At the r²SCAN level, hexagonal K₂NaBi (P6₃/mmc) (biaxially strained by -2% in the (0001) plane) shows a computed band gap of 0.39 eV.

According to PBEsol, trigonal TaNb₂MoP₄ (P3m1) has a computed band gap of 0.00 eV.

At the r2SCAN+D4 level, Ca2MgN2 (Cc) shows a computed band gap of 1.41 eV.

According to HSE06, monoclinic Ca₂CoNi₂ (C2/m) (remark: not the ground state) has a computed band gap of 0.00 eV.

At the r2SCAN+SOC level, hexagonal Au₅Cu (P6̄2m) (in the unit cell of Au₅Ag) shows a computed band gap of 0.00 eV.

According to HSE06, SnGe5N8 (F-43m) (+1.6% biaxial strain in the (001) plane, other dimensions held) has a computed band gap of 2.63 eV.

At the vdW-DF-cx level, cubic SrLaAgAl (F4̄3m) (in the unit cell of SrLaAgSn) shows a computed band gap of 0.00 eV.

At the r2SCAN0 level, Sr3Al2As4 (C2/m) shows a computed band gap of 1.41 eV.

According to PBEsol+SOC, trigonal KLiBe₂P₂ (P3̄m1) has a computed band gap of 1.26 eV.

At the BLYP level, NbCuAg (P63/mmc) shows a computed band gap of 0.00 eV.

According to PBEsol, monoclinic WMoSiGe₃ (Cm) (uniaxially strained by +1% along [100]) has a computed band gap of 0.00 eV.

At the r2SCAN+rVV10 level, rhombohedral gallium telluride (R3m) shows a computed band gap of 0.58 eV. As measured, GaTe (C2/m) has a band gap of 1.8 eV (0 K).

At the HISS level, Al2S2Se (C2/m) shows a computed band gap of 3.25 eV.

At the r²SCAN level, orthorhombic MgZr₂In (Cmmm) shows a computed band gap of 0.00 eV.

At the PBEsol level, rhombohedral InAl₃BP₅ (R3m) shows a computed band gap of 0.24 eV.

According to B1WC, Mg2SeTe (P3m1) (-0.5% biaxial strain in the (0001) plane) has a computed band gap of 2.60 eV.

At the LDA level, monoclinic In₄SnO₈ (C2/m) shows a computed band gap of 1.06 eV.

At the r²SCAN level, YLu3Co4 (Cm) shows a computed band gap of 0.00 eV.

According to evGW0@r2SCAN, scheelite-type BaWO4 (I41/a) (-3% biaxial strain in the (001) plane) has a computed band gap of 7.33 eV.

According to HSE06, rhombohedral Ga₅P₂As₂Sb (R3m) (biaxially strained by +0.5% in the (101̄0) plane) has a computed band gap of 0.42 eV.

According to HSE06, monoclinic Sr₂ZrTiO₆ (C2/m) (biaxially strained by -1.6% in the (001) plane) has a computed band gap of 4.20 eV.

According to PBEsol+DMFT, rhombohedral BaLa₂Fe (R3m) has a computed band gap of 0.00 eV.

According to r²SCAN, monoclinic Ag₂Au₂SnPbO₄ (C2) has a computed band gap of 1.01 eV.

According to HSE06, cubic TiIrGe (F4̄3m) has a computed band gap of 0.00 eV. When TiIrGe (Pnma) is measured, the band gap is 0 eV (a metal, no gap).

According to HSE06, CoPdNi4 (Cmmm) (+2.25% biaxial strain in the (001) plane, other dimensions held) (remark: doubtful: the cell isn't fully relaxed) has a computed band gap of 0.00 eV.

At the GW (G₀W₀@r2SCAN) level, hexagonal Te₂Se (P6₃mc) shows a computed band gap of 0.76 eV.

According to HSE12s, tetragonal silicon disulfide (uniaxially strained by +0.75% along [110]) has a computed band gap of 4.31 eV.

At the HSE06 level, rhombohedral Ag₂SnGeCl₆ (R3) shows a computed band gap of 4.37 eV.

At the HSE06 level, rhombohedral ordered Sc₀.₅Ga₀.₅N (R3̄m) (+2.4% strain along [112̄0], no Poisson relaxation) shows a computed band gap of 2.57 eV.

At the LDA level, C15 NbCr₂ (biaxially strained by +1.5% in the (001) plane) shows a computed band gap of 0.00 eV.

According to LDA, trigonal AlBN₂ (P3m1) (biaxially strained by -0.5% in the (0001) plane) has a computed band gap of 4.02 eV.

According to HSE06, thortveitite-type scandium disilicate (biaxially strained by +1.5% in the (100) plane) has a computed band gap of 6.28 eV.